Computed values

ZnBaO2 [#152]
functional: r2SCAN+rVV10
formation energy from the elements: -2.31 eV atom⁻¹

LiPF6 [#148]
functional: hybrid DFT (HSE06)
calculated lowest direct bandgap: 10.98 eV

Cu2Ta [#191], (11-22) surface plane
functional: DFT (r2SCAN)
WF: 4.38 eV

Sr4Nb5O15 [C2/m]
functional: DFT (r2SCAN)
total magnetic moment per atom: 0.00 μB/atom

Ag2SrS2 [#164]
functional: AFQMC on cohesion (against r2SCAN)
AFQMC correction to the cohesive energy: -0.05 eV atom⁻¹

Hf4Ir7Si6 [Im-3m]
functional: DFT (r2SCAN)
calculated E_gap: 0.00 eV

Mn3Li2F8 [#2]
functional: DFT (HSE06)
HSE06 starting-point band gap for G0W0: 4.97 eV

AgScGe [#189]
functional: DFT (r2SCAN)
crystal density: 6.79 g/cm^3
energy above the convex hull of competing phases: -7 meV atom⁻¹
crystal binding energy relative to isolated atoms: 4.19 eV atom⁻¹
total density of states (TDOS) at EF: 0.15 per eV per atom

CdAs2 [#98], (211) surface plane
functional: r2SCAN+rVV10
surface energy: 0.66 J/m²

Fe5Co [Cmmm], (100) surface
functional: DFT (r2SCAN)
WF: 4.88 eV

RuLaSi2 [#11]
functional: DFT (r2SCAN)
formation energy from the elements: -0.88 eV atom⁻¹

BaB2Se6 [#64]
functional: HSE06+D3
total magnetic moment per atom: 0.00 μB/atom

Nb2B3 [#63], (101) surface plane
functional: DFT (r2SCAN)
surface energy: 2.71 J/m²

BiPd6Mn [#123]
functional: DFT (r2SCAN)
remark: the magnetic order is undecided
maximum atomic magnetic moment μ_max: 4.24 Bohr magnetons
magnetization: 0.44 T
abs(P(EF)): 19 %
energy advantage of parallel spin alignment over the best alternative arrangement: 1 meV per magnetic atom

LiGdZn2Ge2 [P63/mmc], (0001) surface
functional: DFT (r2SCAN)
WF: 3.57 eV

Al2Fe15Nd2 [#166], double counting: fixed, bands: r2scan, kelvin: 300
functional: r2SCAN+DMFT at 300 K with a fixed double counting
remark: 4f levels left out
proportion of states on the magnetic ions at the poorer edge of the DMFT band gap, defined as 0 if the gap is absent or set by a broad band: 0.00 %

Ti4Ni2As3 [Amm2], (140) surface, no spin
functional: DFT (r2SCAN)
WF: 3.79 eV

BaB2O4 [R3c]
functional: DFT (r2SCAN)
crystal density: 3.83 g/cm^3
energy above the convex hull of competing phases: 8 meV atom⁻¹
crystal binding energy relative to isolated atoms: 6.58 eV atom⁻¹
experiment: density = 3.85 g/cm³ (β, calculated from X-ray cell, X-ray diffraction)

LiV(PO4)F [P-1]
functional: r2SCAN+U+rVV10
crystal density: 3.32 g/cm^3
energy above the convex hull of competing phases: -5 meV atom⁻¹

half-Heusler SnPtTi
functional: r2SCAN+rVV10
volume per atom: 19.6 Å3/atom
experiment: volume = 19.48 Å³/atom (diffraction)

Nb3Te2 [I4/mmm]
functional: r2SCAN+rVV10
total magnetic moment per atom: 0.00 μB/atom

Ti8O13 [#12], (010) surface plane
functional: DFT (r2SCAN)
surface energy: 1.09 J/m²

Mg3NiO4 [Pm-3m]
functional: r2SCAN+U
maximum atomic magnetic moment μ_max: 1.65 Bohr magnetons
magnetization: 0.00 T
energy advantage of parallel spin alignment over the best alternative arrangement: -138 meV per magnetic atom

Co2CaGe2 [#139]
functional: DFT (r2SCAN)
formation energy from the elements: -0.40 eV atom⁻¹